Simulation summary

ZrSiO4 (P321), on the lattice of GeSiO4 by revTPSS => theoretical smallest direct gap 5.080 eV
CdBa2Ge2O7 (P-42_1m), on the lattice of Ba2ZnGe2O7 by PBE0@PBE => theoretical smallest direct gap 5.597 eV
CdYCsSe3 (Cmcm), +2% biaxial strain in the (010) plane, other dimensions held by HSE06@PBE => theoretical smallest direct gap 2.926 eV; vs lab value: CdYCsSe3 (Cmcm): optical gap = 2.54 eV (for light along the 11.1 Å axis, at an unstated temperature, by optical absorption, on a single crystal)
HgPbCs2Br6 (P4/mmm) by r2SCAN+D3(BJ) (remark: doubtful: the gap is so narrow that the bands may be crossed or inverted) => theoretical smallest direct gap 1.780 eV
Co2CaO4 (Pmmn) by r²SCAN => theoretical smallest direct gap 1.779 eV
GaY4N5 (R-3m) by GGA-PBE => theoretical smallest direct gap 1.156 eV
BiLi6KO6 (R-3m), +1.5% uniaxial strain along [1-100], other dimensions held by PBE+D4 => theoretical smallest direct gap 1.411 eV
rutile ZnF2 (P42/mnm), +1.5% shear strain between [001] and [100] by revPBE => theoretical smallest direct gap 3.708 eV; vs lab value: unstrained ZnF2 (P42/mnm): band gap = 7.0 eV
Sn2ZrHfSe8, 2D sheet, +2.4% uniaxial strain along a shortest lattice vector, other dimensions held by HSE => theoretical smallest direct gap 0.334 eV
Al4CdMgO8 (F-43m), +3% biaxial strain in the (001) plane by HSE06@PBE => theoretical smallest direct gap 4.850 eV
BaSrTi2O6 (Fm-3m) by GGA-PBE => theoretical smallest direct gap 1.749 eV; vs lab value: BaSrTi2O6 (alloy, Pm-3m): smallest direct gap = 3.96 eV (film, optical transmittance)
α-titanium nitride bromide, -4.5% uniaxial strain along [001] by PBE+D3(BJ) => theoretical smallest direct gap 0.538 eV